Simulation summary

| Compound | Space group | Theory | Volume [Å³/atom] | experimental value |
|---|---|---|---|---|
| cubic PbTiO3 | Pm-3m | vdW-DF-cx | 12 | PbTiO3 (P4mm): volume = 12.62 Å³/atom (298 K, diffraction) |